crystal & space group & case & functional & remark & result & observed \\
\hline
potassium gold titanium selenide (K2Au2TiSe4) & C222 & using the K2Ag2TiSe4 cell parameters & HSE06 & - & calculated bandgap energy 1.5 eV & - \\
Cr5Mo2 intermetallic & I4/mmm & - & r2SCAN & - & atomic volume 13 Å³/atom & - \\
ordered Sr0.5Ca0.5Pt2Sb2 & P4mm & under biaxial strain of +1.5% in the (001) plane & rSCAN & doubtful & DOS near E_F (about ±0.2 eV) 0.488 states/eV per atom & - \\
HfTi2Zn2Al2 intermetallic & C2/m & under biaxial strain of +0.75% in the (001) plane & r2SCAN & - & longest center-to-vertex distance in the Ti coordination polyhedron 2.951 angstrom; strain perpendicular to the (001) plane -0.521 % & - \\
cesium indium hydride (Cs2InH5) & P4/mmm & -1% axial strain in the [110] direction & TASK & - & direction-averaged hole mass m_h (harmonic mean) 1.077 mₑ & - \\
Ba4Pd4Li3CuZn4 & R3m & - & AM05 & - & DOS near E_F (about ±0.4 eV) 0.529 states/eV per atom & - \\
tin tungsten oxide (SnWO5) & C2 & uniaxial ε_[010] = +3%, ε_⊥ = 0 & PBEsol & - & calculated smallest direct gap 2.512 eV & - \\
NpIr2 intermetallic & R-3m & - & SCAN+rVV10 & - & net magnetization 0.0 Bohr magnetons per atom & - \\
Sc3Ag2Hg intermetallic & P4/mmm & - & PBEsol & - & DOS near E_F (about ±0.2 eV) 0.863 states/eV per atom & - \\
BiSbTe & Pnma & using the BiAsTe cell parameters & WC & - & DOS near E_F (about ±0.4 eV) 0.214 states/eV per atom & - \\
potassium sodium silver carbide (K2NaAg3C6) & C2/m & - & HSE06 & - & density 2.993 g/cm3; average nearest-neighbor distance 1.857 angstrom; a-axis lattice constant 12.06 angstrom; lattice parameter b 5.948 angstrom; length of lattice vector c 7.915 angstrom; conventional unit-cell parameter β 103.9 ° & - \\
iron gallium carbide (Fe2GaC) & P63/mmc & - & r2SCAN & not the ground state & v_t (polycrystal) 3.352 km/s; Θ_D (elastic) 507.6 K & - \\
BaNiPb2 intermetallic & Cmcm & -0.5% axial strain in the [100] direction & HSE03 & - & calculated bandgap energy 0.0 eV & - \\
Cs2CrClBr5 & I4mm & FM spin arrangement & AM05 & - & DOS near E_F (about ±0.4 eV) 0.900 states/eV per atom; spin polarization near E_F 49.44 %; highest spin moment of any atom 2.248 Bohr magnetons & - \\
iron nickel germanide (Fe2Ni3Ge) & P-3m1 & - & PBEsol & - & atomic volume 11 Å³/atom & - \\
NiAgBi4 & P4/mmm & - & MN15-L & - & DOS near E_F (about ±0.2 eV) 0.393 states/eV per atom & - \\
ordered MoSe0.25Te1.75 & P3m1 & - & rev-vdW-DF2 & - & E_f -0.3 eV per atom & - \\
wurtzite LiBr & P63mc & at a pressure of 4.5 GPa & PBEsol & - & a-axis lattice constant 3.943 angstrom; length of lattice vector c 6.238 angstrom; density 3.433 g/cm3; average nearest-neighbor distance 2.388 angstrom; shortest Br nearest-neighbour distance 2.388 angstrom; longest center-to-vertex distance in the Br coordination polyhedron 2.398 angstrom & LiBr (phase not stated) at ambient pressure: density 3.464 g/cm³ (298 K, cubic) \\
Ti2FePdSb2 & I-42d & at 2.5 GPa & r2SCAN & - & calculated smallest direct gap 1.007 eV & - \\
Fe2CoMn3 intermetallic & P2/m & at a pressure of 12 GPa & BLYP & - & net magnetization 0.0 Bohr magnetons per atom & - \\
vanadium nickel silicide (VNi2Si) & P21/m & at a pressure of 5 GPa & PBEsol & - & atomic volume 11 Å³/atom & - \\
Cd3ZnS3Te & P3m1 & at 4 GPa & r2SCAN & - & a-axis lattice constant 4.078 angstrom; length of lattice vector c 13.63 angstrom; density 5.296 g/cm3; average nearest-neighbor distance 2.462 angstrom & - \\
SrTlO6I & P312 & -1% axial strain in the [1-100] direction & HSE06 & - & atomic volume 15 Å³/atom & - \\
lithium tin lead oxide (Li8SnPbO8) & Amm2 & - & mBJ & doubtful & direction-averaged hole mass m_h (harmonic mean) 3.402 mₑ & - \\
cesium thallium tantalum selenide (CsTl2TaSe4) & I-42m & - & PBEsol & - & density 6.575 g/cm3; average nearest-neighbor distance 2.736 angstrom; a-axis lattice constant 7.825 angstrom; length of lattice vector c 8.566 angstrom; ⟨d_NN⟩ (Cs site, 14-fold coordination) 3.829 angstrom & - \\
alpha-MnMoO4-type CrVO4 & - & at a pressure of 1.5 GPa & PET-OMat-S+D3(BJ) (machine-learned potential) & - & atomic volume 12 Å³/atom & CrVO4 (C2/m) at ambient pressure: volume 11.66 Å³/atom (293 K, diffraction) \\
zinc blende BeSe & - & under biaxial strain of -2% in the (111) plane & WC & - & m_e* 0.33 mₑ & - \\
Cs3RbOI2 & Immm & - & AM05 & - & atomic volume 44 Å³/atom & - \\
Ti4BC & Imma & at a pressure of 4 GPa & PBEsol & - & DOS near E_F (about ±0.4 eV) 0.685 states/eV per atom & - \\
Ca2Ni6Cu3Ag intermetallic & Imm2 & +1.5% axial strain in the [001] direction & r2SCAN & - & atomic volume 14 Å³/atom & - \\
Sc4Sb2BiP & P-3m1 & - & r2SCAN & - & E_f -1.2 eV per atom & - \\
ordered Sr0.5Ca0.5MgZnGe2 & C222 & -2% axial strain in the [001] direction & r2SCAN & - & longest center-to-vertex distance in the Ca coordination polyhedron 3.529 angstrom; mean ε_trans 0.627 % & - \\